First-principles data

compound	symmetry	system	method	mean atomic volume [Å³/atom]	experimental value
Li4GeO4	P-1	-1% biaxial strain in the (001) plane	PET-OMat-S (machine-learned potential)	10	unstrained Li4GeO4 (Cmcm): volume = 9.60 Å³/atom (diffraction)
trigonal ZnCdTe2	P3m1, no. 156	-0.8% biaxial strain in the (0001) plane	bond-order (force field)	30	-